Calculated properties

[optB86b-vdW] K2B4O7 (space group P-1, #2): calculated Eg = 5.0 eV
[G0W0 from HSE06] SrHI3O9 (space group P2_1/c, #14), on the r2SCAN structure: calculated Eg = 5.8 eV
[PBE+D3] cubic BaF2: calculated Eg = 6.8 eV [experiment: band gap = 11.0 eV (cubic fluorite)]
[r2SCAN+D4] Nb3KO8 (space group Cmcm, #63): calculated Eg = 3.1 eV [experiment: band gap = 3.7 eV (powder)]
[r2SCAN+U, with Gd³⁺ and U = 5 eV] GdCd4O(BO3)3 (space group Cm), on the r2SCAN structure: calculated Eg = 2.6 eV
[TASK] marcasite CrSb2, on the r2SCAN structure: calculated Eg = 0.0 eV [experiment: band gap = 0.14 eV (200 to 260 K, thermal gap, resistivity versus temperature)]
[HSE06 hybrid DFT] VTl3S4 (space group I-43m, #217), on the r2SCAN+rVV10 structure: calculated Eg = 2.8 eV [experiment: band gap = 1.8 eV]
[DFT (PBE)] Cr2K3P3S12 (space group P2_1/c, #14) (remark: it relaxed far from the starting structure): calculated Eg = 1.7 eV
[HSE06+D3] HfPtSn (space group F-43m): calculated Eg = 1.3 eV
[BEEF-vdW] Cu3N (space group Pm-3m, #221): calculated Eg = 0.5 eV [experiment: band gap = 1.75 eV]
[DFT (PBE)] m-NbLaO4: calculated Eg = 4.1 eV [experiment: optical gap = 4.35 eV (from a fit that allows for excitons, at an unstated temperature, by diffuse reflectance, on a powder)]
[DD-r2SCANH with spin-orbit coupling] RbPb2Br5 (space group I4/mcm), on the r2SCAN+rVV10 structure: calculated Eg = 4.0 eV [experiment: optical gap = 3.51 eV (tetragonal layered, powder, optical absorption spectroscopy)]